{"compound": "CaGaAsO", "space_group": "P63mc", "method": "SevenNet-l3i5 (machine-learned potential)", "minimum optical phonon frequency ω_min at the Γ point (imaginary modes negative) [cm-1]": 48.81}
{"compound": "BaMoV2O8", "space_group": "P-3m1", "method": "CHGNet 0.3.0 (machine-learned potential)", "stiffness matrix element C44 [GPa]": 7.83, "polycrystalline Poisson's ratio ν (Hill average)": 0.394, "polycrystalline longitudinal sound velocity [km/s]": 3.918, "speed of sound (shear waves, polycrystal) [km/s]": 1.640, "Debye temperature from elastic constants [K]": 214.7}
{"compound": "ZrTe5", "space_group": "Cmcm", "system": "-0.75% uniaxial strain parallel to [001]", "method": "r²SCAN+D3(BJ)", "atomic volume [Å³ per atom]": 33.6}
{"compound": "Zn2As2O7", "space_group": "P-1", "method": "PBEsol", "incompressibility [GPa]": 115}
{"compound": "C8H8I4", "space_group": "P21/c", "system": "+1% uniaxial strain along [010]", "method": "HSE06+D3(BJ)", "electron band mass [m_e]": 1.66}
{"compound": "ordered Cs0.5K0.25Rb0.25Mg0.5Cd0.5Sb", "space_group": "Fmm2", "system": "+2.4% uniaxial strain parallel to [100]", "method": "TASK", "harmonic mean of the directional hole effective masses [m_e]": 0.462}
{"compound": "ZrMoCN", "space_group": "R3m", "system": "3 GPa", "method": "r2SCAN", "atomic volume [Å³ per atom]": 11.2}
{"compound": "CsYCdCl6", "space_group": "P312", "method": "MS1", "atomic volume [Å³ per atom]": 36.2}
{"compound": "FeCo3", "space_group": "P63/mmc", "method": "PET-OMat-S (machine-learned potential)", "remark": "without LO-TO splitting", "highest Γ-point phonon frequency [cm-1]": 276}
{"compound": "Hf2FeIn", "space_group": "P4/mmm", "method": "OFR2", "magnetic moment per atom [μB/atom]": 0.20}
{"compound": "Y2ScZn6Al6", "space_group": "Fmmm", "method": "HISS", "atomic volume [Å³ per atom]": 18.0}
{"compound": "TiIr2", "space_group": "Cmmm", "method": "HSEsol", "atomic volume [Å³ per atom]": 14.1}
{"compound": "WSe2", "space_group": "P-6m2", "system": "at 0.5 GPa", "method": "GFN1-xTB (tight binding)", "electron band mass [m_e]": 0.59}
{"compound": "Ruddlesden-Popper Ba4Zr3S10", "space_group": "I4/mmm", "system": "-3% uniaxial strain parallel to [110]", "method": "r2SCAN", "elastic strain energy [meV per atom]": 6.886, "uniaxial stress σ (positive in tension) [GPa]": -2.796}
{"compound": "TiMo2S2Se4", "space_group": "P3m1", "system": "-1% uniaxial strain parallel to [1-100]", "method": "r²SCAN+D3(BJ)", "calculated VBM–CBM gap [eV]": 0.00}
{"compound": "ordered Zr0.5Ti0.5O2", "space_group": "I-4m2", "method": "AM05", "atomic volume [Å³ per atom]": 12.8}
{"compound": "Al3Ga3P2As4", "space_group": "P3m1", "method": "PBEsol", "atomic volume [Å³ per atom]": 21.9}
{"compound": "ordered Hf0.5Zr0.25Ti0.25N", "space_group": "Pmmm", "method": "HSE12s", "calculated VBM–CBM gap [eV]": 0.00}
{"compound": "Mg2ZrCu", "space_group": "Cmcm", "method": "TM", "remark": "doubtful: it includes the strain energy of another functional's geometry", "heat of formation [eV/atom]": 0.03}
{"compound": "TaWMoS6", "space_group": "Cm", "system": "(001) biaxial strain, ε = -2%", "method": "rev-vdW-DF2", "atomic volume [Å³ per atom]": 17.5}
{"compound": "Ru", "method": "EAM (force field)", "minimum optical phonon frequency ω_min at the Γ point (imaginary modes negative) [cm-1]": 159.4}
{"compound": "Ni3Al", "space_group": "Cmmm", "method": "r2SCAN", "crystallographic density D_x [g/cm³]": 7.662, "⟨d_NN⟩ [angstrom]": 2.447, "cell length a [angstrom]": 5.132, "b lattice parameter [angstrom]": 6.351, "cell length c [angstrom]": 2.700, "closest interatomic contact involving nickel [angstrom]": 2.447, "experimental value": "Ni3Al (Pm-3m): density = 7.5 g/cm³"}
{"compound": "OsRuFe2P4", "space_group": "Pm", "method": "PBEsol+DMFT", "long-time d-shell moment in the paramagnet (maximum over sites) [Bohr magnetons]": 0.269, "largest unscreened (instantaneous) d-shell local moment [Bohr magnetons]": 1.632, "ratio of the quasiparticle effective mass to the band mass": 1.349}
{"compound": "TaPt4S7Se3", "space_group": "P3m1", "system": "+4.5% shear strain between [1-100] and [0001]", "method": "LDA", "electronic density of states near the Fermi level (within about 0.4 eV) [states/eV per atom]": 0.221}
{"compound": "CaRuPb2O6", "space_group": "R-3", "system": "+3% uniaxial strain parallel to [1-100]", "method": "HSE06", "magnetic moment per atom [μB/atom]": 0.20}
{"compound": "AgH4C2N3S2", "space_group": "P21/c", "method": "rVV10", "electron band mass [m_e]": 1.80}
{"compound": "C3H12GaN", "space_group": "R3m", "method": "HSE06+D3(BJ)", "atomic volume [Å³ per atom]": 9.3, "experimental value": "volume = 9.78 Å³/atom (150 K, diffraction)"}
{"compound": "MnS2", "space_group": "R-3m", "method": "r²SCAN+rVV10", "calculated VBM–CBM gap [eV]": 0.00, "experimental value": "MnS2 (Pa-3): band gap = 2.0 eV (approximate value quoted from Zhou et al.)"}
{"compound": "P2S2Se", "space_group": "Immm", "method": "PBEsol", "heat of formation [eV/atom]": 0.04}
{"compound": "palmierite-type Sr3V2O8", "system": "(10-10) biaxial strain, ε = -1%", "method": "r2SCAN", "remark": "doubtful", "harmonic mean of the directional hole effective masses [m_e]": 2.087}
{"compound": "PdNi2B", "space_group": "Cmcm", "method": "PET-OMat-S (machine-learned potential)", "heat of formation [eV/atom]": -0.22}
{"compound": "ordered Hf0.5Ti0.5O2", "space_group": "P-421m", "system": "(001) biaxial strain, ε = +1%", "method": "HSE06", "calculated VBM–CBM gap [eV]": 3.86, "experimental value": "Hf0.5Ti0.5O2 (orthorhombic, Pbcn): optical gap = 3.42 eV (film, as deposited, indirect allowed transition, XPS Hf:Ti 0.48:0.52, optical absorption)"}